Computed values

PBEsol run on ZrTiSi2 (space group #31), uniaxial strain ε = -3% along [010] finished: atomic volume = 15.7 Å^3/atom
PBEsol run on Li2FeO3 (space group #12), +1% (001) biaxial strain finished: atomic volume = 8.1 Å^3/atom
PET-MAD-S 1.6 (machine-learned potential) run on Hf2Zr2CN3 (space group R-3m) finished: atomic volume = 12.1 Å^3/atom
SevenNet-0+D3(BJ) (machine-learned potential) run on Cd2Mn2SeTe3 (space group Cm), +3% biaxial strain in the (001) plane finished: atomic volume = 31.3 Å^3/atom
MEAM (force field) run on Al3Fe (space group #221), -3.6% (110) biaxial strain finished: atomic volume = 14.2 Å^3/atom
PET-OMat-S (machine-learned potential) run on CoFe (space group P4/nmm) finished: atomic volume = 11.3 Å^3/atom [lab value: CoFe (Pm-3m): volume = 11.66 Å³/atom (diffraction)]
PBEsol run on HgBa2Ca2Zn3O8 (space group P4/mmm), -0.8% uniaxial strain along [100] finished: atomic volume = 14.9 Å^3/atom
GFN1-xTB (tight binding) run on Ni4GeSi3 (space group #38), -0.75% (001) biaxial strain finished: atomic volume = 13.3 Å^3/atom
PBE run on Hg5Sn (space group R32), -1.5% uniaxial strain along [0001] finished: atomic volume = 26.9 Å^3/atom
SevenNet-0 (machine-learned potential) run on Sc2O3 (scandium oxide) (space group #148) finished: atomic volume = 12.6 Å^3/atom [lab value: Sc2O3 (Ia-3): volume = 11.92 Å³/atom (diffraction)]
r2SCAN run on famatinite (Cu3SbS4), -0.75% (001) biaxial strain finished: atomic volume = 19.3 Å^3/atom [lab value: unstrained Cu3SbS4 (I-42m): volume = 19.55 Å³/atom (diffraction)]
PBE run on chalcopyrite AgGaSe2 (space group I-42d) finished: atomic volume = 25.8 Å^3/atom [lab value: volume = 24.26 Å³/atom (diffraction)]
MACE-MPA-0 (machine-learned potential) run on berlinite-type boron phosphate finished: atomic volume = 10.0 Å^3/atom [lab value: volume = 9.48 Å³/atom (diffraction)]
PBE run on Li2PNbS6 (space group #146) finished: atomic volume = 22.5 Å^3/atom
GFN1-xTB (tight binding) run on GaAlAs2 (space group #156) finished: atomic volume = 22.8 Å^3/atom
PET-OMat-S (machine-learned potential) run on A15 Mo3Os (space group #223), +2.4% (001) biaxial strain finished: atomic volume = 16.0 Å^3/atom [lab value: unstrained Mo3Os (Pm-3n): volume = 15.33 Å³/atom (diffraction)]
PBE run on CuAlSiSe4 (space group #82), +1.5% (001) biaxial strain finished: atomic volume = 23.7 Å^3/atom
r2SCAN run on SrLuCuS3 (space group #63), +3% (001) biaxial strain finished: atomic volume = 22.1 Å^3/atom [lab value: unstrained SrLuCuS3 (Cmcm): volume = 21.15 Å³/atom (298 K, diffraction)]
PBE run on zinc-blende SnGe finished: atomic volume = 29.9 Å^3/atom
r2SCAN+rVV10 run on HfSnSe2Te2 (space group #6), +2.4% (100) biaxial strain finished: atomic volume = 30.3 Å^3/atom
PBEsol run on MnFePtCo (space group #99) (remark: doubtful) finished: atomic volume = 12.4 Å^3/atom
PBEsol run on Mn4N (tetramanganese nitride) (space group #215) (remark: doubtful) finished: atomic volume = 10.1 Å^3/atom [lab value: Mn4N (Pm-3m): volume = 11.57 Å³/atom (diffraction)]
rev-vdW-DF2 run on Bi2CoNiO6 (space group #99), uniaxial strain ε = +2% along [001] finished: atomic volume = 11.7 Å^3/atom
GFN1-xTB (tight binding) run on Sn2GeSi (space group P-4m2), +0.5% biaxial strain in the (001) plane finished: atomic volume = 28.0 Å^3/atom
SevenNet-0 (machine-learned potential) run on La2TiO5 (space group #62) finished: atomic volume = 15.7 Å^3/atom [lab value: volume = 15.47 Å³/atom (diffraction)]
PBEsol run on CrP (chromium phosphide) (space group #194), wurtzite input cell finished: atomic volume = 15.0 Å^3/atom [lab value: CrP (Pnma): volume = 12.47 Å³/atom (diffraction)]
PBE run on zinc aluminate spinel (space group #227) finished: atomic volume = 9.8 Å^3/atom [lab value: volume = 9.44 Å³/atom (diffraction)]
PET-OMat-S+D3(BJ) (machine-learned potential) run on WMoS4 (space group #187), at 1.5 GPa finished: atomic volume = 17.1 Å^3/atom
MACE-MPA-0 (machine-learned potential) run on stannite-type Cu2HgSiTe4, uniaxial strain ε = -0.75% along [110] finished: atomic volume = 29.0 Å^3/atom
PBEsol run on Cs2Pb2Cl3IBr2 (space group #25), +2% (001) biaxial strain finished: atomic volume = 40.6 Å^3/atom
rigid-ion Morse (force field) run on cuprite (cuprous oxide), uniaxial strain ε = -1% along [110] finished: atomic volume = 13.0 Å^3/atom [lab value: unstrained Cu2O (Pn-3m): volume = 12.96 Å³/atom (diffraction)]
PBE run on YCo4Al4Sn4 (space group #139) finished: atomic volume = 16.4 Å^3/atom